Calculated properties

| Compound | Space group | System | Theory | Remark | Result | measured |
|---|---|---|---|---|---|---|
| cubic InP | F-43m, No. 216 | - | SevenNet-0 (machine-learned potential) | - | mean atomic volume 26.4 Å^3/atom | volume 25.27 Å³/atom (diffraction) |
| CdF₂ | P3₁21, No. 152 | - | DFT-LDA | doubtful: it includes the strain energy of another functional's geometry | ΔE relative to P6222 -201.0 meV per atom | - |
| MgCNi₃ | Pm-3m, No. 221 | at 12 GPa | r²SCAN | - | mean atomic volume 10.2 Å^3/atom | - |
| Fe₂PdPt₃Ni₂ | Pmmm, No. 47 | - | EAM (force field) | - | polycrystalline shear modulus in the Voigt-Reuss-Hill approximation 54.13 GPa; Hill-averaged Young's modulus 149.2 GPa; ν_VRH 0.378; isotropic aggregate VP 4.302 km s⁻¹; polycrystalline transverse sound velocity 1.903 km s⁻¹; Debye temperature derived from elastic moduli 273.5 K | - |
| VAsBr | - | sheet | DFT-LDA | - | theoretical electronic band gap 0.00 eV | - |
| GaN | Fm-3m, No. 225 | at the lattice parameters of ScN | SCAN | doubtful | near-Fermi-level density of states (DOS, window half-width ≈ 0.2 eV) 0.054 states/eV per atom | - |
| Ga₃Al₄P₇ | R3m, No. 160 | R3m ordered phase, 43% dissimilar pairs | DFT-LDA | doubtful: it includes the strain energy of another functional's geometry | formation energy -0.52 eV per atom | - |
| Sn₅OSe₄ | I4/mmm, No. 139 | - | GGA-PBEsol | - | theoretical electronic band gap 0.00 eV | - |
| PtCoO2 | R-3m | at 6 GPa | GGA-PBEsol | doubtful | near-Fermi-level density of states (DOS, window half-width ≈ 0.2 eV) 0.182 states/eV per atom; Fermi-surface average of vF 6.127 10⁵ m/s; intraband plasma frequency ωp (E ∥ c) 0.206 eV; ρλ figure of merit for c-axis transport 6752 10⁻¹⁶ Ω m² | - |
| wolframite-type NiWO₄ | - | - | HSEsol | - | magnetic moment 0.33 μ_B/atom | - |
| fcc Al | - | +2% [111] uniaxial strain | PET-OMAD-S (machine-learned potential) | - | energy relative to the unstrained structure 2.077 meV per atom; longitudinal stress in uniaxial tension (+) or compression (−) 1.994 GPa | - |
| Nb₂RuIrO₈ | Cmmm, No. 65 | -1.5% [010] uniaxial strain | SevenNet-0 (machine-learned potential) | - | energy relative to the unstrained structure 2.347 meV per atom; longitudinal stress in uniaxial tension (+) or compression (−) -4.391 GPa | - |
| 2H-WSe₂ | - | ε_biax = +1% in the (0001) plane | DFT-LDA | - | theoretical minimum direct energy gap 1.485 eV | unstrained WSe2 (2H, P63/mmc): smallest direct gap 1.71 eV (77 K, A exciton transition energy, exciton binding not added) |
| HfSnO₄ | Cmmm, No. 65 | - | GGA-PBE | - | mean atomic volume 12.7 Å^3/atom | - |
| GeBi3SbSe7 | P3m1 | - | HSE06@PBE | doubtful: the step to a band edge, which was taken from another method's bands, may not hold here | theoretical electronic band gap 0.44 eV | - |
| MoSiC2 | P63mc | - | r²SCAN | - | mean atomic volume 11.6 Å^3/atom | - |
| InGaAl₂O₆ | Cm, No. 8 | ε_biax = +1.5% in the (010) plane | GGA-PBEsol | - | a-axis length 12.53 angstrom; unit-cell parameter b 3.048 angstrom; c lattice constant 5.945 angstrom; D_calc 5.021 g/cm^3; average nearest-neighbor distance ⟨dNN⟩ 1.862 angstrom; shortest Ga–neighbor distance in the first coordination shell 1.827 angstrom | - |
| Pb₂ZrSnO₆ | P4mm, No. 99 | ε = -3.6% along [001], all other strain components zero | GGA-PBE | - | electron effective mass 0.32 m₀ | - |
| Zn2CdO3 | Cmc21 | +3% biaxial strain in the (001) plane, other dimensions held | HSE06@PBE | - | theoretical electronic band gap 1.75 eV | - |
| Cu₄CdCaSn₂S₈ | P-42m, No. 111 | - | GGA-PBEsol | doubtful: the gap is so narrow that the bands may be inverted | directional harmonic mean hole mass ⟨1/mh*⟩⁻¹ 0.162 m₀ | - |
| InB₃Sb₄ | P-43m, No. 215 | - | RPBE+D3 | doubtful | polycrystalline shear modulus in the Voigt-Reuss-Hill approximation 46.76 GPa; Hill-averaged Young's modulus 116.2 GPa; C11 124.0 GPa; C12 50.54 GPa; C44 54.93 GPa; ν_VRH 0.242 | - |
| Al₃GaAs₄ | P-43m, No. 215 | - | PBEsol0 | - | theoretical minimum direct energy gap 2.780 eV | Ga0.25Al0.75As (alloy, F-43m): smallest direct gap 2.42 eV (300 K, Schottky barrier photoresponse) |
| NaAg₃Cl₄ | P-43m, No. 215 | - | GGA-PBE | - | directional harmonic mean hole mass ⟨1/mh*⟩⁻¹ 1.213 m₀; polycrystalline shear modulus in the Voigt-Reuss-Hill approximation 3.00 GPa; Hill-averaged Young's modulus 8.67 GPa; C11 27.78 GPa; C12 24.81 GPa | - |
| TiHfS2Se2 | P2/m | - | PBE+D3(BJ) | - | theoretical electronic band gap 0.00 eV | - |
| rhombohedral BaTiO₃ | - | +3% [0001] uniaxial strain | PW91 | doubtful | directional harmonic mean hole mass ⟨1/mh*⟩⁻¹ 1.230 m₀ | - |
| Sr2RhO2S2 | Imm2 | +3% biaxial strain in the (001) plane | GGA-PBE | - | mean atomic volume 19.5 Å^3/atom | - |
| In₂GaAlO₆ | P-6m2, No. 187 | +0.8% [0001] uniaxial strain | HSE06@PBE | - | theoretical minimum direct energy gap 3.731 eV | - |
| NiAg | R-3m, No. 166 | - | MACE-MPA-0 (machine-learned potential) | - | minimum optical phonon frequency ω_min at the Γ point (imaginary modes negative) 95.79 1/cm | - |
| CaFe₂Ta₂O₉ | Cmc2₁, No. 36 | - | PBE+U | - | mean atomic volume 13.1 Å^3/atom | - |
| CrMoC2 | P4/mmm | on the lattice of CrTaC2 | GGA-PBEsol | - | near-Fermi-level density of states (DOS, window half-width ≈ 0.2 eV) 0.546 states/eV per atom; Fermi-surface average of vF 3.572 10⁵ m/s; spin polarisation of the electronic states near the Fermi level 14.77 %; polycrystalline shear modulus in the Voigt-Reuss-Hill approximation 144.2 GPa; Hill-averaged Young's modulus 361.8 GPa; C11 455.2 GPa | - |
| ScTaO₄ | Pnc2, No. 30 | ε = +1.6% along [001], all other strain components zero | DFT-LDA | - | theoretical electronic band gap 3.52 eV | - |
| natroxalate (NaCO₂) | - | - | r²SCAN | - | a-axis length 3.419 angstrom; unit-cell parameter b 5.245 angstrom; c lattice constant 10.32 angstrom; D_calc 2.407 g/cm^3; average nearest-neighbor distance ⟨dNN⟩ 1.522 angstrom; cell angle beta (conventional cell) 92.04 deg | a = 3.479 Å (X-ray diffraction, on the paper's own axes) |